Simulation summary

Task: estimate the PBEsol result for the (010) surface of WMo2 in Fmmm (4.4 Å film).
Answer: mean distance to the nearest neighbour 2.558 Å, distance between the film's outermost nuclei 2.037 Å and shortest distance between two atoms 2.551 Å

Task: estimate the WC result for VCoSi(100) in Pnma (film thickness 5.9 Å).
Answer: work function 4.68 eV

Q: What does LDA give for ordered ZnS0.5Se0.5(11-20) in R3m (film thickness 3.9 Å)?
A: The surface energy is 0.48 J/m².

Task: estimate the LDA result for a thin (010)-oriented layer of FeSb2 (iron diantimonide) (approximately 13 Å thick, with As on the outermost Sb sites).
Answer: net moment 0.20 μB per atom

Q: What does PBEsol give for In5P3Sb2 in I-4m2 (remark: without LO-TO splitting)?
A: The top optical phonon is 299 cm⁻¹.

Task: estimate the PBEsol result for the (11-20) surface of Cd4HgTe5 in R3m (4.6 Å film).
Answer: ionization potential 5.29 eV

Task: estimate the SevenNet-l3i5+D3(BJ) (machine-learned potential) result for ordered ZnS0.4Se0.4Te0.2(100) in I-4m2 (film thickness 8.1 Å).
Answer: surface energy 0.57 J/m²

Task: estimate the PBEsol result for NbAsP in C2/m.
Answer: density of states within about 0.2 eV of the Fermi level 0.128 states/eV per atom

Task: estimate the PBE result for Rb substituting for Cs in Cs in P63/mmc (1 in 36).
Answer: density of states within about 0.4 eV of the Fermi level 1.216 states/eV per atom

Task: estimate the MACE-MPA-0 (machine-learned potential) result for Y2Mn2AlSb in Amm2.
Answer: bulk modulus 53 GPa

Q: What does PBEsol give for the (100) surface of YSc2InN4 in I-4m2 (4.6 Å film)?
A: The calculated smallest direct gap is 0.963 eV.

Q: What does PBE give for CuBiTeSe in Pmc21?
A: The lattice constant a is 4.250 Å, the lattice constant b is 4.369 Å, the lattice constant c is 12.63 Å, the density is 6.784 g/cm³, the mean distance to the nearest neighbour is 2.544 Å and the shortest distance between two atoms is 2.432 Å.

Q: What does PBE give for Ti4GeSi7 in C2?
A: The lattice constant a is 8.597 Å, the lattice constant b is 8.323 Å, the lattice constant c is 4.834 Å and the β of the conventional cell is 90.03 °.

Q: What does LDA give for the (10-10) surface of Cr3NiSb4 in P-3m1 (10.3 Å film)?
A: The density of states within about 0.2 eV of the Fermi level is 0.646 states/eV per atom, the spin polarisation near the Fermi level is 5.43 % and the largest spin moment on one atom is 3.103 μB.

Task: estimate the PBE result for a zinc-on-aluminum substitution (ZnAl) (site 4 of 5) in CdAl7 in P2/m (doped with 3.57% zinc).
Answer: lattice constant a 5.021 Å, lattice constant b 2.930 Å, lattice constant c 9.707 Å, mean distance from the doped site to its 12 nearest neighbours 2.878 Å and change in volume per atom -0.225 %

Q: What does PBEsol give for the neutral tellurium vacancy (VTe) (next to 1 Cd and 3 Mg) in ordered Mg0.5Cd0.5Te in R3m (calculated in a cell of 28 atoms)?
A: The mean outward shift of the defect site's first shell of neighbours is -0.362 Å and the largest shift of a host atom is 1.177 Å.

Q: What does PBE give for ordered CaSn0.5Ge0.5(010) in Amm2 (film thickness 9.4 Å)?
A: The density of states within about 0.2 eV of the Fermi level is 0.653 states/eV per atom.

Q: What does r2SCAN give for ordered Cd0.5Mg0.5O(10-10) in R-3m (film thickness 5.4 Å)?
A: The surface energy is 1.76 J/m².

Task: estimate the vdW-DF-C09 result for Cu3Au-type Pt3Cd(111) (film thickness 4.6 Å) (remark: doubtful: it includes the strain energy of another functional's geometry).
Answer: surface energy 1.98 J/m²

Task: estimate the PBE result for PdNiGeSi in Pmn21.
Answer: volume 14.5 Å³ per atom

Task: estimate the PBE+D3(BJ) result for a sheet of Nb3Br8 in R-3m (1 layer).
Answer: calculated band gap 0.00 eV
Experiment gives bulk Nb3Br8 (layer-dimerized low-temperature phase, R-3m) an optical gap of 0.37 eV (single crystal, FTIR transmission spectroscopy).

Q: What does mBJ give for ordered Ga0.5Al1.5O3 in R3?
A: The calculated widest gap near the Fermi level is 6.384 eV and the calculated gap between filled and empty levels is 6.384 eV.
Experimentally, Ga0.5Al1.5O3 (alloy, R-3c) has a band gap of 7.88 eV (film, XPS energy-loss onset).

Q: What does LDA give for WNb(100) in Cmmm (film thickness 8.0 Å)?
A: The surface energy is 3.64 J/m².

Q: What does CHGNet 0.3.0 (machine-learned potential) give for tetragonal barium iron arsenide(100) (film thickness 7.8 Å)?
A: The surface energy is 0.41 J/m².

Task: estimate the PBE result for B2 CoFe in Pm-3m (remark: doubtful).
Answer: density of states within about 0.4 eV of the Fermi level 0.636 states/eV per atom and spin polarisation near the Fermi level -52.96 %

Task: estimate the r2SCAN result for a chlorine-on-oxygen substitution (ClO) (next to 1 Fe and 1 Nb) in Ba2FeNbO6 (barium ferroniobate) in P4/mmm (doped with 8.33% chlorine) (remark: not the ground state).
Answer: density of states within about 0.4 eV of the Fermi level 0.199 states/eV per atom, spin polarisation near the Fermi level -66.84 %, net spin moment of the cell 8.585 μB and largest spin moment on one atom 3.846 μB

Q: What does AM05 give for MnP-type palladium monogermanide (remark: doubtful: it includes the strain energy of another functional's geometry)?
A: The energy of formation is -0.52 eV per atom.

Task: estimate the PW91 result for CoRu2Al3 in P-3m1 (remark: doubtful).
Answer: density of states within about 0.4 eV of the Fermi level 0.610 states/eV per atom

Task: estimate the PBE result for Ti2TaAlC2 in P63mc (remark: doubtful: it includes the strain energy of another functional's geometry).
Answer: energy of formation -0.80 eV per atom

Q: What does PBE+D3(BJ) give for a two-dimensional structure of ordered W0.5Mo0.5Se2 in C2/m (2 ML)?
A: The electron affinity is 3.85 eV.

Task: estimate the WC result for La4Y2O9(100) in C2/m (film thickness 13.5 Å).
Answer: ionization potential 3.30 eV

Q: What does PBE give for a phosphorus-on-germanium substitution (PGe) in Si4Ge3C in P-43m (1 in every 12 substituted)?
A: The density of states within about 0.4 eV of the Fermi level is 0.131 states/eV per atom.